PBE+D3(BJ) predicts that ReSTe (space group R3m) has an enthalpy of formation of -0.10 eV per atom.
PET-OMat-S (machine-learned potential) predicts that PbCdTe<sub>2</sub> (lead cadmium telluride) (space group R-3m, no. 166) has an enthalpy of formation of -0.35 eV per atom.
PBE gives IrCoGe (iridium cobalt germanide) (space group P6<sub>3</sub>/mmc, no. 194) a density of electronic states g(E) within roughly 0.2 eV on either side of the Fermi level of 0.687 states/eV per atom.
PBE predicts that ZrSi<sub>2</sub>O<sub>6</sub> (space group C2, no. 5) (-1% axial strain in the [100] direction) has a longest Si–neighbour distance in the first coordination sphere of 1.641 Å and an avg. transverse strain ε<sub>T</sub> of 0.334 %.
PET-OMat-S (machine-learned potential) predicts that MnNiF<sub>4</sub> (manganese nickel fluoride) (space group Cmmm, no. 65) has a lowest ω<sub>opt</sub>(Γ) (< 0 if imaginary) of 61.98 cm-1.
MACE-MPA-0+D3(BJ) (machine-learned potential) gives LaCuOSe (space group P4/nmm, no. 129) (+1% axial strain in the [100] direction) an elastic strain energy of 0.645 meV atom⁻¹ and a uniaxial normal stress (compression negative) of 1.149 GPa.
GFN1-xTB (tight binding) predicts that ordered Si<sub>0.5</sub>Ge<sub>0.125</sub>Sn<sub>0.375</sub> (space group P2, no. 3) has a lowest ω<sub>opt</sub>(Γ) (< 0 if imaginary) of 29.39 cm-1.
PBEsol gives AgCuGa2Se4 (space group I-4) (-1% biaxial strain in the (001) plane) (remark: doubtful: the gap is so narrow that the bands may be crossed or inverted) a calculated E<sub>gap</sub> of 0.11 eV.
PBEsol predicts that infinite-layer CaFeO<sub>2</sub> (space group P4/mmm, no. 123) has a magnetic moment per atom of 0.76 μB/atom.
r2SCAN gives AlCNi3 (space group Pm-3m) a density of electronic states g(E) within roughly 0.2 eV on either side of the Fermi level of 0.389 states/eV per atom.
PBEsol predicts that K<sub>4</sub>HBr<sub>3</sub> (space group P4/mmm, no. 123) has a G<sub>H</sub> of 8.38 GPa, a polycrystalline Young's modulus (Hill) of 21.21 GPa, an elastic constant C<sub>11</sub> of 25.59 GPa, an elastic constant C<sub>12</sub> of 14.82 GPa and an elastic constant C<sub>13</sub> of 4.75 GPa.
r2SCAN predicts that Li4CaMgSi2 (space group R3m) (-2% biaxial strain in the (0001) plane) has a density of electronic states g(E) within roughly 0.2 eV on either side of the Fermi level of 0.151 states/eV per atom.
CHGNet 0.3.0 (machine-learned potential) predicts that SrFeCO2 (space group P4/mmm) has a lowest ω<sub>opt</sub>(Γ) (< 0 if imaginary) of -730.3 cm-1.
PBE predicts that ordered AlAs<sub>0.25</sub>P<sub>0.75</sub> (space group P-43m, no. 215) has an enthalpy of formation of -0.62 eV per atom.
PBE+D3 gives Bi<sub>3</sub>SbSTe<sub>5</sub> (space group P1, no. 1) a calculated E<sub>gap</sub> of 0.27 eV.
PBE gives MgBeSe<sub>2</sub> (magnesium beryllium selenide) (space group P6<sub>3</sub>mc, no. 186) an enthalpy of formation of -0.92 eV per atom.
PBE predicts that Sc<sub>3</sub>GaAlN<sub>5</sub> (scandium gallium aluminum nitride) (space group Cm, no. 8) (remark: doubtful: it includes the strain energy of another functional's geometry) has an enthalpy of formation of -1.38 eV per atom.
PBEsol predicts that rock-salt CsCl (space group Fm-3m, no. 225) (ε<sub>biax</sub> = +2% in the (001) plane) has a density of 3.290 g/cm^3, an average nearest-neighbor distance of 3.430 Å, a min. Cs–1NN distance of 3.430 Å, a longest Cs–neighbour distance in the first coordination sphere of 3.519 Å and an out-of-plane strain normal to (001) of -0.577 %. In the lab, unstrained CsCl (halite type, Fm-3m) shows a density of 3.23 g/cm³ (high-temperature phase).
r2SCAN predicts that Sr2FeTeO6 (space group I4/m) (remark: doubtful) has a density of electronic states g(E) within roughly 0.2 eV on either side of the Fermi level of 0.088 states/eV per atom and a spin polarization ratio near the Fermi energy of -63.39 %.
PBE gives Mg<sub>3</sub>CdZn<sub>2</sub>O<sub>6</sub> (magnesium cadmium zinc oxide) (space group P3m1, no. 156) a V/N of 13.0 A^3/atom.
GFN1-xTB (tight binding) gives CoNi2Si6 (space group P-3m1) (+1.2% uniaxial strain along [0001]) an elastic strain energy of 0.848 meV atom⁻¹ and a uniaxial normal stress (compression negative) of 1.341 GPa.
PBEsol predicts that a two-dimensional (2D) nanosheet of InBiPBr has a lattice parameter along the a axis of 4.004 Å, an average nearest-neighbor distance of 2.805 Å, a vertical distance between the top and bottom atoms of 4.885 Å, a min. P–1NN distance of 2.731 Å and a longest P–neighbour distance in the first coordination sphere of 2.873 Å.
PBEsol predicts that Zr<sub>2</sub>WSiO<sub>8</sub> (space group R3m, no. 160) (+1.5% axial strain in the [0001] direction) (remark: doubtful: the average over energy may be far from the value at the Fermi level itself, and can even change the other way) has a density of electronic states g(E) within roughly 0.4 eV on either side of the Fermi level of 0.344 states/eV per atom.
rSCAN predicts that the La-Rh-Ga compound LaRhGa<sub>3</sub> (space group I4mm, no. 107) (remark: doubtful: it includes the strain energy of another functional's geometry) has an enthalpy of formation of -0.77 eV per atom.
PBE predicts that Ge<sub>2</sub>Si (space group Pmn2<sub>1</sub>, no. 31) has a G<sub>H</sub> of 52.30 GPa, a polycrystalline Young's modulus (Hill) of 124.9 GPa, a Poisson's ratio from the Hill-averaged bulk and shear moduli of 0.194, a H<sub>V</sub> (empirical estimate) of 7.897 GPa and a longitudinal acoustic velocity (polycrystalline average) of 5.715 km s⁻¹.
PBEsol gives YScIn<sub>2</sub>N<sub>4</sub> (yttrium scandium indium nitride) (space group Pmmm, no. 47) (+1% axial strain in the [001] direction) (remark: without LO-TO splitting) a highest phonon wavenumber at q = 0 (without LO–TO splitting) of 556 cm-1.
PBE+D3(BJ) gives ordered Bi<sub>2</sub>Se<sub>0.75</sub>Te<sub>0.25</sub> (space group P3m1, no. 156) a V/N of 31.1 A^3/atom.
LDA predicts that the Sr-Ca-Mn-Bi compound SrCaMn<sub>2</sub>Bi<sub>4</sub> (space group P4mm, no. 99) (remark: not the ground state) has an enthalpy of formation of -0.16 eV per atom.
PBEsol gives BaMn2As2 (space group I4/mmm) (remark: doubtful) a density of electronic states g(E) within roughly 0.2 eV on either side of the Fermi level of 0.206 states/eV per atom.
PBEsol predicts that CuAlCr<sub>4</sub>S<sub>8</sub> (copper aluminum chromium sulfide) (space group F-43m, no. 216) (pressurized to 4 GPa) has a V/N of 16.3 A^3/atom.
PET-OMAD-S (machine-learned potential) predicts that klockmannite CuSe (space group P63/mmc) (at 2.5 GPa) has a V/N of 18.8 A^3/atom. In experiments on CuSe (P63/mmc) at ambient pressure, the volume is 19.31 Å³/atom (diffraction).
PBE gives EuPdCdCu (space group F-43m) a magnetic moment per atom of 1.76 μB/atom.